| Compound | Symmetry | Functional | Remark | Result | measured |
|---|---|---|---|---|---|
| HfMn2Si2 | I4/mmm | r2SCAN | - | net magnetic moment μ 0.9 Bohr magnetons per atom | - |
| Li3AlF6 | P21/c | r2SCAN | - | E_form -3.5 eV per atom | Li3AlF6 (B): formation enthalpy -808.7 kcal/mol (298 K) |
| CrCsBr2Cl | Cc | r²SCAN+U | - | maximum local moment m_max 3.50 μB; spontaneous magnetization 0.00 T; FM stabilisation energy against the most favourable competing order -7 meV per magnetic atom | - |
| Au2Ca2Cs | I4/mmm | PBE | - | calculated Eg 0.0 eV | - |
| FeOBr | Pmmn | r²SCAN+rVV10 | - | maximum local moment m_max 3.70 μB; spontaneous magnetization 0.00 T; FM stabilisation energy against the most favourable competing order -177 meV per magnetic atom | - |
| RuMn2 | Pnma | r2SCAN | - | maximum local moment m_max 3.59 μB; spontaneous magnetization 0.00 T; abs(P(EF)) 0.0 %; FM stabilisation energy against the most favourable competing order -353 meV per magnetic atom | - |
| BIG (Fe5Bi3O12) | - | r²SCAN+U | - | theoretical density 7.23 g/cm3; formation energy ΔEcp relative to the most competing phases 13 meV atom⁻¹ | - |
| ReRbN3Cl5 | Immm | r²SCAN+rVV10 | - | theoretical density 3.14 g/cm3; formation energy ΔEcp relative to the most competing phases 31 meV atom⁻¹ | - |
| WMnPb2O6 | R3m | r²SCAN+U | - | net magnetic moment μ 0.0 Bohr magnetons per atom | - |
| Pd3P2S8 | P-3m1 | r2SCAN | - | cell volume per atom 24 A^3/atom | volume 22.54 Å³/atom (diffraction) |
| AlNaS2 | P-3m1 | r²SCAN+rVV10 | - | theoretical density 2.68 g/cm3; cohesive energy of the solid 4.15 eV per atom | - |
| IrTeBr | P63mc | r²SCAN+D4 | - | cell volume per atom 26 A^3/atom | - |
| dehydroxylated pyrophyllite (Al2Si4O11) | - | r²SCAN+rVV10 | - | calculated Eg 4.8 eV | - |
| CoCaAs | Pnma | r2SCAN | - | maximum local moment m_max 1.95 μB; spontaneous magnetization 0.40 T; abs(P(EF)) 60 %; FM stabilisation energy against the most favourable competing order 8.3 meV per magnetic atom | - |
| FeTcMoB2 | Cmmm | r2SCAN | - | E_form -0.4 eV per atom | - |
| Pd9Mn4O26 | P2/m | r²SCAN+U | - | theoretical density 5.89 g/cm3; formation energy ΔEcp relative to the most competing phases 45 meV atom⁻¹ | - |
| NiCsO2 | C2/m | r²SCAN+U | the magnetic order is undecided | maximum local moment m_max 0.85 μB; FM stabilisation energy against the most favourable competing order 0.0 meV per magnetic atom | - |
| Al3La2GeH2 | P1 | r2SCAN | - | E_form -0.6 eV per atom | - |
| K6Po2Te | P4/nmm | r²SCAN+rVV10 | - | cell volume per atom 47 A^3/atom | - |
| GaNaH4 | P3121 | r2SCAN | - | bulk modulus K 14 GPa | - |
| Ni5LaP3 | Cmcm | r2SCAN | - | cell volume per atom 13 A^3/atom | volume 13.62 Å³/atom (diffraction) |
| TaSiSb | P4/nmm | r2SCAN | - | bulk modulus K 147 GPa | - |
| CsHgSbTe3 | P21/m | r²SCAN+rVV10 | - | shear modulus of elasticity 10 GPa; Young's modulus E 25 GPa | - |
| MgNaKTe2 | P-1 | PBE | - | bulk modulus K 16 GPa | - |